[r2SCANh] gray arsenic (remark: it relaxed far from the starting structure): isotropic shear modulus = 14.1 GPa, isotropic Young's modulus = 34.7 GPa, isotropic Poisson's ratio = 0.228, elastic constant C11 = 120 GPa, elastic constant C12 = 20.9 GPa, elastic constant C13 = 7.0 GPa; vs lab value: Young's modulus 39 GPa, C11 123.6 GPa (α-As), C12 19.7 GPa (α-As), C13 64.3 GPa (trigonal, single crystal, 298 K)
[HSE06+D3] barium hexaboride (Pm-3m, No. 221): isotropic shear modulus = 148 GPa, isotropic Young's modulus = 339 GPa, isotropic Poisson's ratio = 0.145, elastic constant C11 = 428 GPa, elastic constant C12 = 24.6 GPa, elastic constant C13 = 24.6 GPa; vs lab value: Young's modulus 385 GPa (298 K)
[optB88-vdW] dicalcium cuprate (Immm, No. 71): isotropic shear modulus = 66.0 GPa, isotropic Young's modulus = 167 GPa, isotropic Poisson's ratio = 0.266, elastic constant C11 = 184 GPa, elastic constant C12 = 35.5 GPa, elastic constant C13 = 47.2 GPa
[optB88-vdW] fluorite CdF2 (Fm-3m): isotropic shear modulus = 29.7 GPa, isotropic Young's modulus = 81.3 GPa, isotropic Poisson's ratio = 0.369, elastic constant C11 = 175 GPa, elastic constant C12 = 67.8 GPa, elastic constant C13 = 67.8 GPa; vs lab value: shear modulus 33 GPa, Poisson's ratio 0.358 (fluorite, 295 K, Hill average of single-crystal constants, ultrasonic pulse), C11 184 GPa (fluorite, single crystal, 295 K), C12 66.2 GPa (fluorite, single crystal, 295 K)
[DFT-LDA] D03 GaFe₃ (Fm-3m, No. 225): isotropic shear modulus = 85.8 GPa, isotropic Young's modulus = 227 GPa, isotropic Poisson's ratio = 0.324, elastic constant C11 = 258 GPa, elastic constant C12 = 195 GPa, elastic constant C13 = 195 GPa
[optB86b-vdW] zirconium tin carbide MAX phase (P6₃/mmc, No. 194): isotropic shear modulus = 84.8 GPa, isotropic Young's modulus = 211 GPa, isotropic Poisson's ratio = 0.243, elastic constant C11 = 235 GPa, elastic constant C12 = 68.3 GPa, elastic constant C13 = 95.0 GPa; vs lab value: Young's modulus 178 GPa
[optB86b-vdW] BeAlSiO4(OH) (P21/c): isotropic shear modulus = 93.2 GPa, isotropic Young's modulus = 231 GPa, isotropic Poisson's ratio = 0.238, elastic constant C11 = 276 GPa, elastic constant C12 = 82.7 GPa, elastic constant C13 = 98.4 GPa
[r2SCAN0] Cs2CuCl4 (Pnma): isotropic shear modulus = 4.56 GPa, isotropic Young's modulus = 12.3 GPa, isotropic Poisson's ratio = 0.351, elastic constant C11 = 23.9 GPa, elastic constant C12 = 7.2 GPa, elastic constant C13 = 10.6 GPa
[revPBE] InLi (Fd-3m, No. 227): isotropic shear modulus = 7.81 GPa, isotropic Young's modulus = 21.5 GPa, isotropic Poisson's ratio = 0.379, elastic constant C11 = 30.8 GPa, elastic constant C12 = 29.2 GPa, elastic constant C13 = 29.2 GPa; vs lab value: C11 55.89 GPa (single crystal, 293 K, ultrasonic), C12 41.69 GPa (single crystal, 293 K, ultrasonic)
[vdW-DF3-opt2] CeVO4 (I41/amd): isotropic shear modulus = 41.6 GPa, isotropic Young's modulus = 112 GPa, isotropic Poisson's ratio = 0.342, elastic constant C11 = 213 GPa, elastic constant C12 = 34.2 GPa, elastic constant C13 = 75.4 GPa
[HSE06 hybrid DFT] rock-salt lithium hydride: isotropic shear modulus = 45.1 GPa, isotropic Young's modulus = 96.5 GPa, isotropic Poisson's ratio = 0.0708, elastic constant C11 = 87.1 GPa, elastic constant C12 = 12.6 GPa, elastic constant C13 = 12.6 GPa; vs lab value: shear modulus 35 GPa (polycrystal, 298 K, 7Li isotope, ultrasound), Young's modulus 77.6 GPa (powder, ultrasonic pulse-echo), Poisson's ratio 0.106 (isotropic average of measured elastic constants), C11 66.33 GPa (single crystal, 298 K, natural Li isotopes, adiabatic), C12 14.76 GPa (single crystal, 298 K, natural Li isotopes, adiabatic)
[AM05] TiBaSi₃O₉ (P-6c2, No. 188): isotropic shear modulus = 57.8 GPa, isotropic Young's modulus = 148 GPa, isotropic Poisson's ratio = 0.278, elastic constant C11 = 180 GPa, elastic constant C12 = 61.9 GPa, elastic constant C13 = 77.4 GPa